| Compound | Symmetry | Case | Method | Result | observed |
|---|---|---|---|---|---|
| NaNCO | R3m | at p = 5 GPa | r2SCAN+rVV10 | volume 11.9 A^3/atom | NaNCO (R3m) at ambient pressure: volume = 13.93 Å³/atom (diffraction) |
| InTaSe₂ | P6̄m2 | - | DFT-LDA | density of states within about 0.2 eV of the Fermi energy 0.358 states/eV per atom; average v_F 4.632 10⁵ m/s | - |
| MoW₃SO₇ | Pm | - | r2SCAN+D3(BJ) | formation energy from the elements -1.89 eV per atom | - |
| ZnSc₂C | P6₃/mmc | - | DFT-LDA | density of states within about 0.2 eV of the Fermi energy 0.977 states/eV per atom | - |